C5H9NOS (P21/c): theory against experiment

Volume
- calculated, r2SCAN+rVV10: 9.71 Å³/atom
- expt.: 10.31 Å³/atom (213 K, diffraction)